First-principles data

Cu₂Sn [P3̄m1, No. 164]
functional: PBEsol+D3
cell volume per atom: 14.8 Å³/atom

Sr2Mg2Ag4AlIn3 [Cm]
functional: SOGGA
density of electronic states g(E) within roughly 0.4 eV on either side of the Fermi level: 0.416 states/eV per atom
energy of mixing ΔE_mix (reference states: SrMgAg₂In₂ and SrMgAg₂Al₂, both in space group P3̄m1): 2.329 meV per atom

MoGa3 [Pm-3m]
functional: MN15-L
computed bandgap: 0.00 eV

Bi₄P₂Se₃ [P3̄m1, No. 164]
functional: HSE06+D3
cell volume per atom: 26.9 Å³/atom

Li₄TiS₄ [I4̄2m, No. 121]
functional: HSE06
E_form: -1.46 eV/atom

Pt₂NiZn [Cmmm, No. 65]
functional: LDA
density of electronic states g(E) within roughly 0.2 eV on either side of the Fermi level: 0.938 states/eV per atom
mean magnitude of the group velocity on the Fermi surface: 3.526 10⁵ m/s

ZrNbN₂ [Pmma, No. 51]
functional: HSE06
density of electronic states g(E) within roughly 0.2 eV on either side of the Fermi level: 0.310 states/eV per atom

Ba₂Ca₂As₂O [I4/mmm, No. 139]
functional: r²SCAN0
computed bandgap: 2.01 eV

ZrTiPd₂Cu₂In₂ [P4̄m2, No. 115]
functional: AM05
density of electronic states g(E) within roughly 0.2 eV on either side of the Fermi level: 0.461 states/eV per atom

disodium peroxide (NaO) [P6₃/mmc, No. 194], at a pressure of 3 GPa
functional: SevenNet-0 (machine-learned potential)
cell volume per atom: 12.2 Å³/atom
measured: NaO (P-62m) at ambient pressure: volume 12.48 Å³/atom (diffraction)

CaLa₂Zn [P4mm, No. 99]
functional: PET-MAD-S 1.6 (machine-learned potential)
E_form: -0.12 eV/atom

In2Ga2AsSb3 [Pmm2], +2% biaxial strain in the (100) plane
functional: SG4
computed bandgap: 0.00 eV

Y₂Sc₂CAs₂ [I4/mmm, No. 139]
functional: rVV10
cell volume per atom: 20.7 Å³/atom

W₂CuAl [Pmmm, No. 47]
functional: HSE06
remark: doubtful
mean magnitude of the group velocity on the Fermi surface: 5.477 10⁵ m/s

SrIr₂O₆ [P3̄1m, No. 162], strained +1.8% in shear between [112̄0] and [11̄00]
functional: r²SCAN
remark: doubtful; without LO-TO splitting
highest phonon wavenumber at q = 0 (without LO–TO splitting): 676 cm-1

LaZrNi₂Ge₂ [P3̄m1, No. 164]
functional: SevenNet-0 (machine-learned potential)
cell volume per atom: 18.5 Å³/atom

KMg₂BO₃Cl₂ [R32, No. 155]
functional: PBEsol
bulk modulus B_0: 30 GPa

Ir₂CuPtAl₄ [C222, No. 21]
functional: HISS
density of electronic states g(E) within roughly 0.4 eV on either side of the Fermi level: 0.238 states/eV per atom
max. Γ phonon freq. (computed cell): 489.2 cm-1
energy of mixing ΔE_mix (reference states: IrCuAl₂ and IrPtAl₂, both in space group Cmme): -34.69 meV per atom

Cs2RbScF6 [Fm-3m]
functional: PBEsol
computed bandgap: 6.71 eV

GaAlAs₂ [P2₁/m, No. 11]
functional: PBEsol
cell volume per atom: 23.3 Å³/atom

YCo₂Ag [P4/mmm, No. 123]
functional: r²SCAN
remark: doubtful: it relaxed to a cell whose proportions differ from the given one's by over 8%
magnetic moment per atom: 0.57 μB per atom

SrPdAg₄ [P6̄m2, No. 187], ε_biax = -3% in the (101̄0) plane, all other strains zero
functional: PET-OMAD-S (machine-learned potential)
remark: without LO-TO splitting
highest phonon wavenumber at q = 0 (without LO–TO splitting): 246 cm-1

Mg₄AuAl [I422, No. 97]
functional: r²SCAN
E_form: -0.25 eV/atom

Sn₂GeSi [Cm, No. 8]
functional: mBEEF
remark: doubtful
mean magnitude of the group velocity on the Fermi surface: 8.961 10⁵ m/s

La₂InGa₃Al₄ [Amm2, No. 38]
functional: PBEsol
remark: without LO-TO splitting
highest phonon wavenumber at q = 0 (without LO–TO splitting): 293 cm-1

NaTbO₂ [I4₁/amd, No. 141], (001) plane strained biaxially by -1%
functional: HISS
largest atomic spin magnetic moment: 5.908 μ_B
E_strain: 2.205 meV per atom
mean in-plane stress (negative in compression): -2.536 GPa

MgCdSSe [Pmm2, No. 25], at a pressure of 0.5 GPa
functional: PBEsol
cell volume per atom: 25.1 Å³/atom

zinc-blende AlP [F-43m], -1.5% biaxial strain in the (111) plane
functional: r²SCAN
computed smallest direct gap: 3.953 eV
measured: unstrained AlP (zincblende, F-43m): smallest direct gap 3.62 eV (298 K)

IrGe [P4/nmm, No. 129], using the NiGe cell parameters
functional: r²SCAN
computed bandgap: 0.00 eV
measured: unstrained IrGe (B13, MnP type, Pnma): band gap 0 eV (a metal, no gap)

NiCoO2 [R-3m], +1.2% biaxial strain in the (0001) plane
functional: r²SCAN
remark: without LO-TO splitting
highest phonon wavenumber at q = 0 (without LO–TO splitting): 750 cm-1

AgGaSnO₄ [I4̄, No. 82], using the AgScSnO₄ cell parameters
functional: r²SCAN
remark: without LO-TO splitting
highest phonon wavenumber at q = 0 (without LO–TO splitting): 749 cm-1

SrLaAuS3 [Cmcm]
functional: vdW-DF
remark: doubtful
CBM effective mass: 0.33 m₀